DFT results

[CHGNet 0.3.0 (machine-learned potential)] hexagonal TaB₂: volume = 9.3 Å³/atom [experiment: volume 8.98 Å³/atom (diffraction)]
[GFN1-xTB (tight binding)] ordered Ge₀.₂₅Si₀.₇₅ in No. 42, uniaxial [001] strain of -0.5% (remark: without LO-TO splitting): highest phonon wavenumber at q = 0 (without LO–TO splitting) = 448 cm-1 [experiment: Ge0.25Si0.75 (diamond-type random alloy, Fd-3m): highest zone-centre phonon 502 cm⁻¹ (film, 300 K, Raman scattering)]
[DFT (PBE)] NdFeSi in No. 129, -4.5% (001) biaxial strain (remark: doubtful): a-axis length = 3.885 Å, lattice parameter c = 7.271 Å, crystallographic density Dx = 6.906 g/cm^3, average nearest-neighbour interatomic distance = 2.515 Å, shortest Nd–neighbor distance in the first coordination shell = 2.953 Å, longest Nd–X distance (X = first-shell neighbor) = 3.529 Å [experiment: unstrained NdFeSi (PbFCl type, P4/nmm): a = 4.057, c = 6.893 Å]
[DFT (PBE)] Sn₂CSi in No. 156, external pressure of 4.5 GPa: density of states N(E) averaged over approximately EF ± 0.2 eV = 0.174 states/eV per atom, Fermi-surface average of vF = 3.790 10⁵ m/s
[PBE+D3(BJ)] NbW₂MoSe₈ in No. 44 (remark: doubtful): density of states N(E) averaged over approximately EF ± 0.4 eV = 0.283 states/eV per atom
[PET-OMat-S (machine-learned potential)] Hf₂RuN₃ in No. 139: frequency of the lowest Γ-point optical mode (negative values denote imaginary frequencies) = 63.07 cm-1
[MACE-MPA-0 (machine-learned potential)] Ca₂GeO₄ in No. 14 (remark: without LO-TO splitting): highest phonon wavenumber at q = 0 (without LO–TO splitting) = 735 cm-1
[DFT (PBEsol)] MnNbAs₂ in No. 164, fixed MnNbSb₂ cell: magnetic moment per atom = 0.96 Bohr magnetons per atom
[DFT (PBE)] rock salt HfC: density of states N(E) averaged over approximately EF ± 0.2 eV = 0.142 states/eV per atom
[DFT (PBEsol)] Fe₆GaBi in No. 187, ferromagnetic order: calculated E_gap = 0.00 eV
[PET-OMAD-S (machine-learned potential)] GaAl₂Sb₃ in No. 156, uniaxial [0001] strain of -2.4% (remark: without LO-TO splitting): highest phonon wavenumber at q = 0 (without LO–TO splitting) = 332 cm-1
[GFN1-xTB (tight binding)] NbMoS4 in R3m: volume = 16.8 Å³/atom
[PET-OMAD-S (machine-learned potential)] PbGe in No. 216 (remark: without LO-TO splitting): highest phonon wavenumber at q = 0 (without LO–TO splitting) = 180 cm-1
[PET-MAD-S 1.6 (machine-learned potential)] Rb₄PtPdC₄ in No. 164, +3% (0001) biaxial strain (remark: without LO-TO splitting): highest phonon wavenumber at q = 0 (without LO–TO splitting) = 1810 cm-1
[DFT (PBEsol)] TiNbCN in No. 160: density of states N(E) averaged over approximately EF ± 0.2 eV = 0.352 states/eV per atom
[SevenNet-l3i5 (machine-learned potential)] Al₇P₃As₄ in No. 5, +2% (001) biaxial strain: volume = 22.7 Å³/atom
[r2SCAN meta-GGA] BaPbHf₂O₆ in No. 123, -2.4% (001) biaxial strain: lattice strain perpendicular to the (001) planes = 1.377 %
[MACE-MPA-0 (machine-learned potential)] Ga3AlN3Sb in P3m1: frequency of the lowest Γ-point optical mode (negative values denote imaginary frequencies) = 38.93 cm-1
[PET-OMat-S (machine-learned potential)] Fe₃PtNi₈ in No. 47, -1.5% (100) biaxial strain: volume = 11.3 Å³/atom
[DFT (PBEsol)] GeSi₁₁ in No. 25: volume = 20.3 Å³/atom
[PBE+D3(BJ)] BiSbS₃ in No. 160, fixed BiSbSe₃ cell: calculated E_gap = 0.47 eV
[DFT (PBEsol)] Ti₃Co₃Ge₂Si in No. 189: volume = 13.0 Å³/atom
[GW (G₀W₀@PBE)] rock salt AlN: calculated E_gap = 6.07 eV [experiment: AlN (wurtzite, P63mc): band gap 6.0 eV (300 K)]
[PBE+D3] SiSe₂ in No. 72, +1.5% (100) biaxial strain: volume = 29.1 Å³/atom [experiment: unstrained SiSe2 (Ibam): volume 28.25 Å³/atom (diffraction)]
[PBE+D3(BJ)] ordered GaTe₀.₅Se₀.₅ in No. 160, external pressure of 2 GPa: frequency of the lowest Γ-point optical mode (negative values denote imaginary frequencies) = 50.28 cm-1
[optB88-vdW] ordered Sn₀.₂₅Ge₀.₇₅S₀.₅Se₀.₅ in No. 44: volume = 24.2 Å³/atom
[PBE+D3(BJ)] TaWMo₂Se₈ in No. 25, +2.4% (010) biaxial strain: a-axis length = 3.397 Å, lattice constant b = 12.52 Å, lattice parameter c = 5.891 Å, crystallographic density Dx = 7.877 g/cm^3, average nearest-neighbour interatomic distance = 2.557 Å, shortest W–neighbor distance in the first coordination shell = 2.551 Å
[PET-OMat-S (machine-learned potential)] TaNiSi2 in Pmn21 (remark: without LO-TO splitting): highest phonon wavenumber at q = 0 (without LO–TO splitting) = 408 cm-1
[r2SCAN meta-GGA] PbSi₅ in No. 12: calculated direct band gap = 0.165 eV
[HSE06@PBE] ordered KTa₀.₅Nb₀.₅O₃ in No. 225: calculated direct band gap = 3.709 eV
[DFT-LDA] alpha-MoTe₂, +1.5% (0001) biaxial strain: hole eff. mass (directional harmonic avg.) = 1.294 m_0
[r2SCAN meta-GGA] ordered Mg₀.₂₅Zn₀.₇₅O in No. 156, (0001) biaxial strain, ε∥ = +2%, ε⊥ = 0: hole eff. mass (directional harmonic avg.) = 0.744 m_0, average in-plane stress (tensile positive) = 6.181 GPa